We ran DFT-r2SCAN on Co5PtAl8 (P2/m) and found that its volumetric mass density is 6.411 g cm⁻³, its mean nearest-neighbor separation is 2.403 Å, its lattice parameter a is 6.865 Å, its cell length b is 4.040 Å, its c-axis length is 7.007 Å and its β (conventional cell) is 109.9 °.

When Sc5SnTe5 (C2/m) is calculated with MACE-MPA-0 (machine-learned potential), the formation enthalpy is -1.12 eV per atom.

When the (010) surface of Sc2Ni2Zn (Immm) (7.7 Å film) is calculated with r2SCAN+rVV10, the work function φ is 3.96 eV.

We ran DFT-r2SCAN on the theta-CuGa2(001) surface (11.5 Å thin film) and found that its density of states within about 0.2 eV of the Fermi energy is 0.387 states/eV per atom.

When Au substituting for Ni (site 4 of 4) in Fe3Co2Ni7 (Pmmm) (14.3% Au) is calculated with DFT-PBEsol, the lattice parameter a is 3.503 Å, the cell length b is 3.585 Å, the c-axis length is 10.67 Å, the ⟨d⟩ from the doped site to its 12 NNs is 2.565 Å and the relative change in volume per atom is 5.776 %.

When Ca2Zn3Ga4Al (P-4m2) is calculated with DFT-r2SCAN (remark: doubtful), the density of states within about 0.4 eV of the Fermi energy is 0.275 states/eV per atom.

When a neutral V_Ni center in Rh4Ni (I4/mmm) (Rh-rich environment, 25 atoms per supercell) is calculated with PET-OMat-S (machine-learned potential), the energy of formation is 1.63 eV.

We ran DFT-r2SCAN on the SnTaNbO6(010) surface (Cm) (3.8 Å thin film) and found that its CBM depth below vacuum is 3.33 eV.

We ran DFT-r2SCAN on the Ta2NbGe2(100) surface (P4/mbm) (3.4 Å thin film) and found that its mean nearest-neighbor separation is 2.697 Å, its slab thickness between the outermost nuclei is 2.344 Å and its shortest interatomic contact is 2.663 Å.

When the (001) surface of Au5In2 (C2/c) (15.0 Å film) is calculated with DFT-r2SCAN, the calculated band gap Eg is 0.00 eV.

We ran DFT-r2SCAN on a neutral Hf_V center (site 2 of 2) in HfV3C4 (R-3m) (32-site supercell) and found that its density of states within about 0.4 eV of the Fermi energy is 0.423 states/eV per atom.

When PdAu3Cu2Sn8 (Pm) is calculated with r2SCAN+D3(BJ)-ATM, the calculated band gap Eg is 0.00 eV.

When the Ag5Al2(110) surface (I4/mmm) (4.3 Å thin film) is calculated with DFT (LDA), the work function φ is 4.47 eV.

When Al4P3N (Pm-3m) is calculated with vdW-DF3-opt2, the density of states within about 0.4 eV of the Fermi energy is 0.277 states/eV per atom.

We ran r2SCAN+D4 on AsP (P21/m) and found that its calculated band gap Eg is 0.00 eV. In experiments on P0.5As0.5 (alloy, Cmce), the band gap is 0.26 eV (absorption edge from polarised infrared reflection).

We ran BLYP on the Ag2AsSe3(010) surface (Imm2) (18.0 Å thin film) and found that its density of states within about 0.2 eV of the Fermi energy is 0.448 states/eV per atom.

We ran DFT-r2SCAN on full-Heusler ScAu2Al and found that its lattice parameter a is 6.549 Å, its volumetric mass density is 11.02 g cm⁻³, its mean nearest-neighbor separation is 2.836 Å and its shortest interatomic contact is 2.836 Å. When it is measured, a = 6.53 Å.

We ran DFT-r2SCAN on the SrAg2GaGe(100) surface (I4mm) (4.5 Å thin film) and found that its density of states within about 0.2 eV of the Fermi energy is 0.455 states/eV per atom.

We ran HISS on BaEu2Cu6Al3 (C2/m) and found that its density of states within about 0.4 eV of the Fermi energy is 0.390 states/eV per atom, its spin polarization near the Fermi level is -3.83 %, its highest spin magnetic moment among all atomic sites is 6.997 μB and its mixing energy relative to BaCu2Al and EuCu2Al in the R-3m structure is 5.195 meV atom⁻¹.

We ran r2SCAN+SOC on a neutral Y vacancy in LaYAl2 (Fm-3m) (32-atom cell, from the pure elements) (remark: doubtful) and found that its energy of formation is 2.40 eV.

When a neutral B_i center in SrAg3Se3 (R-3) (vs. pure elements, 28 atoms/cell) is calculated with mBEEF (remark: doubtful: it includes the strain energy of another functional's geometry), the energy of formation is -0.72 eV.

When a neutral V_Si center (site 9 of 9) in Ge4Si9C (Cm) (28-site supercell) is calculated with DFT-PBEsol, the density of states within about 0.4 eV of the Fermi energy is 0.188 states/eV per atom.

We ran DFT-HSE06 on the HfAgZn(100) surface (I4mm) (7.6 Å thin film) and found that its work function φ is 3.88 eV.

We ran DFT (LDA) on a Ge_Si center in LaV2Si2C (P4/mmm) (1 in every 8 substituted) (remark: doubtful: it includes the strain energy of another functional's geometry) and found that its substitutional energy is 0.07 eV.